Sc2Co2Ge3 [Cmcm] was studied in r2SCAN, where its volume equals 15.5 Å³/atom.
Within r2SCAN, wurtzite magnesium telluride (-1.5% uniaxial strain along [11-20]) is found to have a volume of 33.5 Å³/atom. In the lab, unstrained MgTe (P63mc) shows a volume of 32.42 Å³/atom (diffraction).
C6H5NO3 [P21/m] (at 1 GPa) was studied in PET-OMAD-S+D3(BJ) (machine-learned potential), where its volume equals 8.9 Å³/atom. In experiments on C6H5NO3 (P21/m) at ambient pressure, the volume is 9.91 Å³/atom (125 K, diffraction).
Ba2PdS [R-3m] was studied in PBEsol, where its volume equals 32.4 Å³/atom.